DFT results

| crystal | space group | system | functional | remark | result | measured |
|---|---|---|---|---|---|---|
| Mg4In3 | P63/m | - | TM | doubtful: it includes the strain energy of another functional's geometry | ΔHf -0.1 eV atom⁻¹ | - |
| Zr5TiGa2C2 | Amm2 | - | r2SCAN+D3(BJ)-ATM | - | mean atomic volume 17 Å³/atom | - |
| In4NPAs2 | Pmm2, no. 25 | tin-on-indium substitution (next to 1 N), 1 of 16 replaced | PET-OMat-S (machine-learned potential) | - | ΔE_sub 0.2 eV | - |
| Ta3C2 | R-3m | - | DFT-PBEsol | - | mean density of states in a window of roughly ±0.2 eV centred on EF 0.291 states/eV per atom | - |
| BaMg2Si2(100) surface | I4/mmm, no. 139 | 9.2 Å thick layer | DFT-PBEsol | - | mean density of states in a window of roughly ±0.2 eV centred on EF 0.319 states/eV per atom | - |
| La2LuNiAl3Ge2 | Amm2, no. 38 | - | PET-OMat-S (machine-learned potential) | - | transverse acoustic velocity vT in polycrystalline form 2.382 km s⁻¹; Debye temperature ΘD from the average sound velocity 286.6 K | - |
| Fe2TlSnO6 | R3 | Co substituting for Fe (site 2 of 2), 1 in 8 | DFT-r2SCAN | doubtful: the cells may differ in a second way, such as a distortion that only some of them made, so their differences needn't come from the stated change | mean density of states in a window of roughly ±0.4 eV centred on EF 0.340 states/eV per atom; spin polarisation near the Fermi level 6.52 %; net spin magnetic moment per cell 1.374 μB | - |
| Nb2Se9 | C2/c, no. 15 | neutral selenium monovacancy (site 2 of 5), 44-atom supercell | v2-sregTM | - | computed largest Eg near the Fermi energy 0.406 eV; computed ε(lowest unoccupied) − ε(highest occupied) 0.406 eV | - |
| WNi2(10-10) surface | P6/mmm, no. 191 | 3.5 Å thick layer | WC | - | mean density of states in a window of roughly ±0.2 eV centred on EF 1.274 states/eV per atom; spin polarisation near the Fermi level -26.29 %; maximum site-projected spin moment 0.610 μB | - |
| Pb4Sn3S7 | Cm | neutral Pb vacancy (site 3 of 4), 42-atom cell | revTPSS | - | computed largest Eg near the Fermi energy 0.294 eV; computed ε(lowest unoccupied) − ε(highest occupied) 0.294 eV | - |
| SrCa5Zn6(100) surface | Cmmm, no. 65 | 7.8 Å thick layer | HSE12 | - | mean density of states in a window of roughly ±0.2 eV centred on EF 0.601 states/eV per atom | - |
| WAlO4(100) surface | Cmmm, no. 65 | 12.7 Å thick layer | DFT-HSE06 | doubtful: it includes the strain energy of another functional's geometry | surface energy per unit area 2.1 J/m2 | - |
| Fr2MgF4(100) surface | I4/mmm, no. 139 | 4.2 Å thick layer | DFT-PBEsol | - | surface energy per unit area 0.3 J/m2 | - |
| ZrSi2 | P2_1/m, no. 11 | - | r2SCAN+SOC | - | mean atomic volume 17 Å³/atom | ZrSi2 (Cmcm): volume = 16.79 Å³/atom (diffraction) |
| MgIrP(010) surface | P2_1/c, no. 14 | 7.7 Å thick layer | DFT (LDA) | - | E_vac − EF 4.3 eV | - |
| 6H-Ba4Ta2O9 | P6_3/m, no. 176 | silver-on-tantalum substitution, 1 of 4 replaced | SevenNet-0 (machine-learned potential) | - | ΔE_sub 12.3 eV | - |
| Au7Ag3Sn2 | P2/m | - | DFT-r2SCAN | - | unit-cell edge length a 4.006 angstrom; length of lattice vector b 4.094 angstrom; unit cell dimension c 14.65 angstrom | - |
| Pt2SSe3 | Pm, no. 6 | - | PET-MAD-S 1.6 (machine-learned potential) | doubtful: it includes the strain energy of another functional's geometry | ΔHf -0.5 eV atom⁻¹ | - |
| TiNbSi2As2 | P4mm, no. 99 | vanadium-on-titanium substitution, 1 of 4 replaced | DFT-PBEsol | - | mean density of states in a window of roughly ±0.4 eV centred on EF 0.293 states/eV per atom | - |
| TiAl2(001) surface | Pmmn, no. 59 | 8.4 Å thick layer | DFT-r2SCAN | - | E_vac − EF 4.7 eV | - |
| Ta4V4FeCo3 | P422, no. 89 | - | DFT-PBEsol | - | ΔHf -0.1 eV atom⁻¹ | - |
| Sc6Sn2O | - | (0001) film, about 10 Å thick (on the ordered crystal's own axes), with Ga for the outermost Sc | HSE12s | - | mean density of states in a window of roughly ±0.2 eV centred on EF 0.517 states/eV per atom | - |
| Pd2Au6Al | - | (100)-oriented film, ~14 Å thick, indexed on the ordered crystal's axes, outermost Au replaced by Cu | AM05 | - | computed band-gap energy 0.0 eV | - |
| Na2H4AlO4Cl | P4/nmm, no. 129 | neutral chlorine monovacancy, 48-atom host supercell, chemical potentials taken from the elemental phases | r2SCAN+D4 | - | defect formation energy 4.8 eV | - |